Computed values

## Ga5BP6 (Pmm2)
r²SCAN results
volume: 18.7 Å³/atom

## HfN (P63/mmc)
PET-OMat-S (machine-learned potential) results
volume: 11.7 Å³/atom
observed: HfN (Fm-3m): volume 11.53 Å³/atom (diffraction)

## SrLaAg2As2 (P-3m1)
r²SCAN results
volume: 24.5 Å³/atom

## ordered Cs2Se0.5Te0.5 (P4/mmm)
PET-MAD-S 1.6 (machine-learned potential) results
volume: 54.7 Å³/atom